Simulation summary

r2SCAN meta-GGA run on Y3NiSn5 [P31m] finished: unit-cell parameter a = 7.756 angstrom, unit-cell parameter c = 4.220 angstrom
r2SCAN meta-GGA run on Sc3ZrSb2 [P-4m2] finished: unit-cell parameter a = 4.240 angstrom, unit-cell parameter c = 7.790 angstrom
r2SCAN meta-GGA run on SrPdAgSi2 [I-4m2] finished: unit-cell parameter a = 4.370 angstrom, unit-cell parameter c = 10.06 angstrom, calculated density = 6.189 g/cm³, average nearest-neighbor distance = 2.638 angstrom, minimum distance between any two atoms = 2.384 angstrom
r2SCAN meta-GGA run on wurtzite ZnS [P6_3mc] finished: unit-cell parameter a = 3.805 angstrom, unit-cell parameter c = 6.244 angstrom; vs observed: a = 3.85, c = 6.29 Å (wurtzite)
r2SCAN meta-GGA run on orthorhombic CsPbCl3 [Pnma] finished: unit-cell parameter a = 8.049 angstrom, cell length b = 11.29 angstrom, unit-cell parameter c = 7.836 angstrom; vs observed: a = 7.9, b = 11.25, c = 7.9 Å (295 K, powder XRD, on the paper's own axes)
r2SCAN meta-GGA run on MgHgCdTe3 [P3m1], Li substituting for Hg (site 2 of 2), 1 in 6 finished: unit-cell parameter a = 4.599 angstrom, unit-cell parameter c = 22.61 angstrom, average bond length at the dopant site (4 nearest neighbors) = 2.746 angstrom, per-atom volume change ΔV/V0 = -1.018 %
r2SCAN meta-GGA run on Ta3Mo4 [I4/mmm] finished: unit-cell parameter a = 3.206 angstrom, unit-cell parameter c = 22.54 angstrom, calculated density = 13.29 g/cm³, average nearest-neighbor distance = 2.756 angstrom, minimum distance between any two atoms = 2.718 angstrom
r2SCAN meta-GGA run on β-B3Si, S-on-B substitution (S_B) (site 2 of 4), 1/48 substitution finished: unit-cell parameter a = 8.371 angstrom, cell length b = 12.66 angstrom, unit-cell parameter c = 6.218 angstrom, average bond length at the dopant site (6 nearest neighbors) = 2.345 angstrom, per-atom volume change ΔV/V0 = 1.114 %